DFT results

Q: What does hybrid DFT (HSE06) give for Ti2VAu (P4/mmm) (remark: doubtful: it includes the strain energy of another functional's geometry)?
A: The formation energy is -0.23 eV/atom.

Task: estimate the DFT (PBEsol) result for ScAlN2 (P-3m1).
Answer: VRH shear modulus G 168.4 GPa, Young's modulus (Voigt–Reuss–Hill average) 406.6 GPa, elastic stiffness constant C11 466.5 GPa, elastic stiffness constant C12 129.2 GPa and elastic stiffness constant C13 90.27 GPa

Q: What does PET-OMAD-S (machine-learned potential) give for Pb3CdTe4 (Pmmm)?
A: The lowest zone-centre optic mode frequency (negative when imaginary) is -26.12 1/cm.

Q: What does TASK give for chalcopyrite CuBSe2 (I-42d)?
A: The computed direct band gap is 2.124 eV.

Q: What does hybrid DFT (HSE06) give for Mg2GeSiP4 (I-4) (remark: without LO-TO splitting)?
A: The highest Γ-point phonon frequency is 480 1/cm.

Q: What does optB88-vdW give for cubic boron nitride?
A: The cell volume per atom is 5.9 Å^3/atom.
As measured, BN (F-43m) has a volume of 5.91 Å³/atom (diffraction).

Q: What does DFT (PBEsol) give for AlLaSn intermetallic (No. 129) (remark: doubtful: two programs disagree under PBEsol)?
A: The Drude ħω_p (rms average over x, y and z) is 3.318 eV and the ωp (basal plane) is 3.692 eV.

Q: What does DFT (PBEsol) give for platinum nickel silicide (PtNiSi2) (No. 99)?
A: The average DOS within approximately ±0.2 eV of the Fermi level is 0.262 states/eV per atom, the average electron speed at the Fermi level is 5.649 10⁵ m/s, the Drude ħω_p (rms average over x, y and z) is 4.707 eV, the ωp (basal plane) is 4.462 eV, the Drude plasma frequency for light polarized along c is 5.163 eV and the ρ0λ averaged over transport directions is 16.86 10⁻¹⁶ Ω m².

Q: What does DFT (PBEsol) give for scandium tin telluride (Sc3SnTe2) (No. 71)?
A: The Debye temperature (elastic) is 292.5 K.

Task: estimate the MACE-MPA-0+D3(BJ) (machine-learned potential) result for lanthanum arsenate (No. 141).
Answer: cell volume per atom 15.1 Å^3/atom

Task: estimate the hybrid DFT (HSE06) result for Sr6Bi3I2Br (No. 12).
Answer: mean bond length at the I site for 6-fold coordination 3.604 Å and mean bond length at the Br site for 6-fold coordination 3.554 Å

Task: estimate the PET-MAD-S 1.6 (machine-learned potential) result for lanthanum palladium arsenide (LaPdAs2) (No. 166) (remark: doubtful: it relaxed to a cell whose proportions differ from the given one's by over 8%).
Answer: elastic stiffness constant C11 96.48 GPa, elastic stiffness constant C12 65.05 GPa, elastic stiffness constant C13 47.53 GPa, elastic stiffness constant C33 136.9 GPa and elastic stiffness constant C44 -4.69 GPa

Task: estimate the HSE12s+SOC result for La2Ga2O2Se3S (Pmc21).
Answer: cell volume per atom 19.8 Å^3/atom

Q: What does DFT (LDA) give for CaScCu2Pb2 intermetallic (No. 164)?
A: The average DOS within approximately ±0.2 eV of the Fermi level is 0.467 states/eV per atom.

Task: estimate the DFT (PBEsol) result for InYO2 (P63/mmc) (on the lattice of InBiO2).
Answer: computed E_gap 0.00 eV

Q: What does DFT (LDA) give for Cd6ZnS2Se5 (R3m)?
A: The formation energy is -0.58 eV/atom.

Q: What does r²SCAN+rVV10 give for Ni4TeS3 (Pm) (on the lattice of Be4TeS3)?
A: The ⟨dNN⟩ is 2.203 Å and the first-shell ⟨d⟩ at the Ni site is 2.328 Å.

Task: estimate the r²SCAN+D3(BJ) result for tantalum tetrafluoride (No. 139).
Answer: average DOS within approximately ±0.4 eV of the Fermi level 0.443 states/eV per atom and highest phonon frequency at q = 0 for the cell used in the calculation 646.4 1/cm

Q: What does DFT (r2SCAN) give for Al2BP2As (No. 119) (+1% uniaxial strain along [100])?
A: The lowest zone-centre optic mode frequency (negative when imaginary) is 107.6 1/cm, the direction-averaged lattice contribution to the thermal conductivity at 300 K is 28.99 W/m·K, the 300 K lattice thermal conductivity (LTC) transverse to the c axis is 33.72 W/m·K and the mean κ_lat of the monoisotopic crystal at T = 300 K is 29.13 W/m·K.

Task: estimate the DFT (r2SCAN) result for La3CoSn intermetallic (No. 221) (-0.8% biaxial strain in the (111) plane).
Answer: cell volume per atom 29.2 Å^3/atom

Task: estimate the hybrid DFT (HSE06) result for BaZrF6 (Cmme) (-1.5% biaxial strain in the (001) plane).
Answer: lowest zone-centre optic mode frequency (negative when imaginary) 37.09 1/cm

Task: estimate the hybrid DFT (HSE06) result for ottemannite (Sn2S3) (Pnma) (+1.5% uniaxial strain along [010]).
Answer: lattice constant a 9.179 Å, lattice parameter b 3.798 Å, c-axis length 14.52 Å, ρ_calc 4.379 g/cm³, ⟨dNN⟩ 2.551 Å and minimum first-shell coordination distance d_min of S 2.502 Å
Experimentally, Sn2S3 (Pnma) has a = 8.878, b = 3.751, c = 14.02 Å (diffraction, on the paper's own axes). Experimentally, unstrained Sn2S3 (ottemannite, Pnma) has a density of 4.87 g/cm³ (synthetic).

Task: estimate the PBEsol+D3(BJ) result for aluminium selenide (No. 9) (+2% biaxial strain in the (001) plane, other dimensions held).
Answer: ΔE vs. the undeformed cell 4.923 meV/atom and ⟨σ∥⟩ (tension positive) 1.611 GPa

Q: What does DFT (PBEsol) give for LiNbOsPb intermetallic (No. 216)?
A: The lowest zone-centre optic mode frequency (negative when imaginary) is 150.7 1/cm, the relative permittivity εr (electronic contribution, averaged over directions) is 27.75, the orientationally averaged refractive index in the long-wavelength limit is 5.268 and the birefringence (ne − no) is 0.000.

Task: estimate the DFT (r2SCAN) result for Fr4BiAsSb4 (No. 42).
Answer: hole effective mass mh* harmonically averaged over directions 0.515 m_0

Q: What does hybrid DFT (HSE06) give for ferroelectric LN (No. 161) (-0.5% biaxial strain in the (11-20) plane)?
A: The lowest zone-centre optic mode frequency (negative when imaginary) is 153.6 1/cm.

Task: estimate the DFT (r2SCAN) result for potassium silver phosphide (K3Ag3P2) (No. 166).
Answer: computed E_gap 1.44 eV

Task: estimate the rMS-RPBEl result for silver tin telluride (AgSn2Te3) (No. 71) (+3% uniaxial strain along [010], other dimensions held).
Answer: average DOS within approximately ±0.2 eV of the Fermi level 0.394 states/eV per atom, ΔE vs. the undeformed cell 6.556 meV/atom and applied uniaxial stress (σ > 0 for tension) 2.418 GPa

Task: estimate the GLLB-SC result for ordered CdS0.25Se0.5Te0.25 (No. 115) (at 6 GPa).
Answer: computed E_gap 1.50 eV

Task: estimate the hybrid DFT (HSE06) result for RhCo7 (Fm-3m) (remark: doubtful: the run may have ended in a false, metastable or unconverged electronic or spin state; without LO-TO splitting).
Answer: highest Γ-point phonon frequency 312 1/cm

Task: estimate the DFT (r2SCAN) result for Pb5C4Ge (No. 119) (+0.5% biaxial strain in the (001) plane).
Answer: average DOS within approximately ±0.2 eV of the Fermi level 0.140 states/eV per atom, ΔE vs. the undeformed cell 0.371 meV/atom and ⟨σ∥⟩ (tension positive) 0.568 GPa

Task: estimate the PET-OMat-S (machine-learned potential) result for Y2ZnNi3 (R-3m).
Answer: incompressibility 102 GPa